DFT results

## intermetallic Fe3Ga (Pm-3n)
DFT-r2SCAN results
maximum on-site magnetic moment: 2.70 Bohr magnetons
magnetic polarization J: 1.79 T
absolute spin polarisation at the Fermi level: 29 %
energy of the lowest non-ferromagnetic order relative to the ferromagnetic state: 166.4 meV per magnetic atom
experimental value: Fe3Ga (Fm-3m): ordered moment 1.5 μB (for Fe, 298 K, site A)

## rhodium molybdenum oxide RhMo3O12 (P1)
r2SCAN+U results
maximum on-site magnetic moment: 0.84 Bohr magnetons
magnetic polarization J: 0.00 T
energy of the lowest non-ferromagnetic order relative to the ferromagnetic state: -2 meV per magnetic atom

## CuCo3O4 (P42/mmc)
r2SCAN+U results
maximum on-site magnetic moment: 2.43 Bohr magnetons
magnetic polarization J: 0.00 T
energy of the lowest non-ferromagnetic order relative to the ferromagnetic state: -65 meV per magnetic atom

## niobium vanadium oxide Nb3V2O8 (P-1)
DFT-r2SCAN results
remark: the magnetic order is undecided
maximum on-site magnetic moment: 1.84 Bohr magnetons
magnetic polarization J: 0.08 T
energy of the lowest non-ferromagnetic order relative to the ferromagnetic state: -133 meV per magnetic atom

## In2IrO5 (C2/c)
DFT-r2SCAN results
maximum on-site magnetic moment: 0.27 Bohr magnetons
magnetic polarization J: 0.00 T
absolute spin polarisation at the Fermi level: 0.00 %
energy of the lowest non-ferromagnetic order relative to the ferromagnetic state: -7 meV per magnetic atom

## MgZnNiPtS4 (Pm)
r2SCAN+rVV10 results
maximum on-site magnetic moment: 0.97 Bohr magnetons
magnetic polarization J: 0.00 T
absolute spin polarisation at the Fermi level: 0.00 %
energy of the lowest non-ferromagnetic order relative to the ferromagnetic state: -8 meV per magnetic atom

## yttrium titanium antimonide Y4TiSb5 (Pmma)
r2SCAN+rVV10 results
maximum on-site magnetic moment: 1.04 Bohr magnetons
magnetic polarization J: 0.05 T
absolute spin polarisation at the Fermi level: 15 %
energy of the lowest non-ferromagnetic order relative to the ferromagnetic state: 4 meV per magnetic atom

## magnesium iron selenide Mg2Fe2Se5 (P2_1/m)
r2SCAN+rVV10 results
maximum on-site magnetic moment: 3.65 Bohr magnetons
magnetic polarization J: 0.00 T
absolute spin polarisation at the Fermi level: 0.00 %
energy of the lowest non-ferromagnetic order relative to the ferromagnetic state: -164 meV per magnetic atom

## LiMgCr6GaC3 (P3m1)
DFT-r2SCAN results
maximum on-site magnetic moment: 1.95 Bohr magnetons
magnetic polarization J: 0.01 T
absolute spin polarisation at the Fermi level: 3 %

## silver platinum zirconium oxide Ag2PtZrO5 (P4/mcc)
DFT-r2SCAN results
maximum on-site magnetic moment: 0.55 Bohr magnetons
magnetic polarization J: 0.19 T
absolute spin polarisation at the Fermi level: 100 %
energy of the lowest non-ferromagnetic order relative to the ferromagnetic state: 19 meV per magnetic atom

## chromium indium arsenide Cr2InAs3 (Pmm2)
r2SCAN+rVV10 results
maximum on-site magnetic moment: 2.99 Bohr magnetons
magnetic polarization J: 0.00 T
absolute spin polarisation at the Fermi level: 0.00 %
energy of the lowest non-ferromagnetic order relative to the ferromagnetic state: -55 meV per magnetic atom

## scandium boride Sc4B (P-6m2)
DFT-r2SCAN results
remark: the magnetic order is undecided
maximum on-site magnetic moment: 0.46 Bohr magnetons
magnetic polarization J: 0.27 T
absolute spin polarisation at the Fermi level: 13 %
energy of the lowest non-ferromagnetic order relative to the ferromagnetic state: 0.0 meV per magnetic atom

## Ni3SiO5 (P2_1/m)
r2SCAN+U results
maximum on-site magnetic moment: 1.72 Bohr magnetons
magnetic polarization J: 0.00 T
energy of the lowest non-ferromagnetic order relative to the ferromagnetic state: -56 meV per magnetic atom

## CoNi2Zn2P2S2 (R3m)
r2SCAN+rVV10 results
remark: the magnetic order is undecided
maximum on-site magnetic moment: 0.86 Bohr magnetons
magnetic polarization J: 0.08 T
absolute spin polarisation at the Fermi level: 23 %
energy of the lowest non-ferromagnetic order relative to the ferromagnetic state: 0.0 meV per magnetic atom

## BaTi3Ga5 (P4/mmm)
DFT-r2SCAN results
remark: the magnetic order is undecided
maximum on-site magnetic moment: 1.04 Bohr magnetons
magnetic polarization J: 0.10 T
absolute spin polarisation at the Fermi level: 7 %
energy of the lowest non-ferromagnetic order relative to the ferromagnetic state: 0.0 meV per magnetic atom

## YCo3Ag3 (P4/nmm)
DFT-r2SCAN results
maximum on-site magnetic moment: 1.96 Bohr magnetons
magnetic polarization J: 0.55 T
absolute spin polarisation at the Fermi level: 38 %
energy of the lowest non-ferromagnetic order relative to the ferromagnetic state: 67 meV per magnetic atom

## strontium bismuth ruthenium oxide SrBiRuO6 (P312)
DFT-r2SCAN results
maximum on-site magnetic moment: 1.46 Bohr magnetons
magnetic polarization J: 0.00 T
energy of the lowest non-ferromagnetic order relative to the ferromagnetic state: -60 meV per magnetic atom

## Cu12GeV4S16 (R3m)
DFT-r2SCAN results
remark: the magnetic order is undecided
maximum on-site magnetic moment: 0.60 Bohr magnetons
magnetic polarization J: 0.04 T
energy of the lowest non-ferromagnetic order relative to the ferromagnetic state: 1 meV per magnetic atom

## Co2NbSi (Cmc21)
DFT-r2SCAN results
remark: the magnetic order is undecided
maximum on-site magnetic moment: 2.03 Bohr magnetons
magnetic polarization J: 0.42 T
absolute spin polarisation at the Fermi level: 30 %
energy of the lowest non-ferromagnetic order relative to the ferromagnetic state: 0.0 meV per magnetic atom

## HgNi3O4 (R-3m)
r2SCAN+U results
maximum on-site magnetic moment: 1.66 Bohr magnetons
magnetic polarization J: 0.00 T
energy of the lowest non-ferromagnetic order relative to the ferromagnetic state: -75 meV per magnetic atom

## YAgTa2Te6 (P-1)
r2SCAN+rVV10 results
maximum on-site magnetic moment: 0.26 Bohr magnetons

## SrCuAsF7 (Pc)
r2SCAN+rVV10 results
maximum on-site magnetic moment: 0.73 Bohr magnetons
magnetic polarization J: 0.00 T
energy of the lowest non-ferromagnetic order relative to the ferromagnetic state: -10 meV per magnetic atom

## intermetallic Hf4Fe7Co (P-3m1)
DFT-r2SCAN results
maximum on-site magnetic moment: 2.61 Bohr magnetons
magnetic polarization J: 0.98 T
absolute spin polarisation at the Fermi level: 19 %
energy of the lowest non-ferromagnetic order relative to the ferromagnetic state: 69 meV per magnetic atom

## chromium gallium silicide Cr2Ga3Si (Cmce)
DFT-r2SCAN results
maximum on-site magnetic moment: 3.35 Bohr magnetons
magnetic polarization J: 0.05 T
absolute spin polarisation at the Fermi level: 22 %
energy of the lowest non-ferromagnetic order relative to the ferromagnetic state: -180 meV per magnetic atom

## chromium vanadium oxide CrV2O6 (P2_1)
r2SCAN+U results
remark: the magnetic order is undecided
maximum on-site magnetic moment: 2.32 Bohr magnetons
magnetic polarization J: 0.52 T
energy of the lowest non-ferromagnetic order relative to the ferromagnetic state: 1 meV per magnetic atom

## barium bismuth copper fluoride BaBiCuF7 (P2_1/c)
DFT-r2SCAN results
remark: the magnetic order is undecided
maximum on-site magnetic moment: 0.76 Bohr magnetons
magnetic polarization J: 0.00 T
energy of the lowest non-ferromagnetic order relative to the ferromagnetic state: -1 meV per magnetic atom

## strontium cobalt palladium oxide Sr2CoPdO4 (P4/mmm)
r2SCAN+U results
maximum on-site magnetic moment: 2.41 Bohr magnetons
magnetic polarization J: 0.00 T
energy of the lowest non-ferromagnetic order relative to the ferromagnetic state: -37 meV per magnetic atom

## MnNiAl2 (P4/mmm)
DFT-r2SCAN results
maximum on-site magnetic moment: 3.05 Bohr magnetons
magnetic polarization J: 0.66 T
absolute spin polarisation at the Fermi level: 6 %
energy of the lowest non-ferromagnetic order relative to the ferromagnetic state: 14 meV per magnetic atom
experimental value: Ni0.5Mn0.5Al (alloy, Pm-3m): saturation moment per atom 0.385 μB (4 K, vibrating sample magnetometry)

## Hf4FeSi (P4/mcc)
DFT-r2SCAN results
maximum on-site magnetic moment: 2.10 Bohr magnetons
magnetic polarization J: 0.09 T
absolute spin polarisation at the Fermi level: 10 %
energy of the lowest non-ferromagnetic order relative to the ferromagnetic state: 33 meV per magnetic atom

## indium molybdenum oxide In2MoO3 (Pm)
DFT-r2SCAN results
remark: the magnetic order is undecided
maximum on-site magnetic moment: 0.62 Bohr magnetons
magnetic polarization J: 0.00 T
absolute spin polarisation at the Fermi level: 0.00 %

## nickel cobalt molybdenum oxide Ni2CoMoO6 (C2/m)
r2SCAN+U results
maximum on-site magnetic moment: 2.50 Bohr magnetons
magnetic polarization J: 0.00 T
energy of the lowest non-ferromagnetic order relative to the ferromagnetic state: -80 meV per magnetic atom

## intermetallic SrLaAl (P-4m2)
DFT-r2SCAN results
remark: the magnetic order is undecided
maximum on-site magnetic moment: 0.14 Bohr magnetons
magnetic polarization J: 0.03 T
absolute spin polarisation at the Fermi level: 23 %